Simulation summary

| Compound | Symmetry | Functional | Remark | Enthalpy of formation [eV atom⁻¹] | experiment |
|---|---|---|---|---|---|
| BiSb3Se2Te3S | Cm | PBE+D4 | - | -0.24 | - |
| Sn2PtS4Se2 | P3m1, no. 156 | PBE+D3(BJ) | - | -0.45 | - |
| CuSe | Pmmn, no. 59 | PBE+D3 | doubtful: it includes the strain energy of another functional's geometry | -0.03 | CuSe (P63/mmc): formation enthalpy = -39.6 kJ/mol (at 298 K, by calorimetry) |
| HfTa2Nb2C5 | Cm, no. 8 | PET-OMAD-S (machine-learned potential) | - | -0.75 | - |